SnWO5 (Pmm2), at 8 GPa by MACE-MPA-0 (machine-learned potential) -> volume 13.9 Å³/atom
W4S5Se3 (Pm), +0.5% biaxial strain in the (001) plane by r2SCAN meta-GGA -> hole mass (harmonic mean over directions) 0.649 m_e
titanium(III) phosphate (Cmcm, orthorhombic) by DFT (PBEsol) -> volume 10.7 Å³/atom; vs experiment: volume = 11.09 Å³/atom (diffraction)
alpha′-Ag3In, (111)-plane biaxial strain: -0.8% by PET-OMAD-S (machine-learned potential) (remark: without LO-TO splitting) -> top optical phonon 161 cm-1
Ge2InSbTe5 (Cm, monoclinic) by DFT (PBEsol) -> volume 29.3 Å³/atom
Sb2SSeTe (R3m, rhombohedral), (0001)-plane biaxial strain: -0.75% by GW (G0W0 from PBE) (remark: doubtful: the step to a band edge, which was taken from another method's bands, may not hold here) -> calculated band gap 0.31 eV
SiGe (P-6m2, hexagonal), (10-10)-plane biaxial strain: -1% by DFT (PBE) -> energy relative to the unstrained cell 2.520 meV/atom, mean in-plane stress, positive in tension -1.854 GPa
WO3 (P4/nmm), -1% biaxial strain in the (001) plane by r2SCAN meta-GGA -> energy relative to the unstrained cell 4.328 meV/atom, mean in-plane stress, positive in tension -4.657 GPa
Cu3Au-type MnPt3 by DFT-LDA -> energy of formation -0.21 eV/atom
Al2PAs (P-4m2) by DFT (PBE) -> elastic Debye temperature 448.2 K
Pb2HfTiO6 (Pmm2, orthorhombic) by DFT (PBE) -> volume 13.9 Å³/atom
WTiSSe3 (P3m1, trigonal), (0001)-plane biaxial strain: +1% by r²SCAN+rVV10 -> density of states within about 0.2 eV of the Fermi level 0.156 states/eV per atom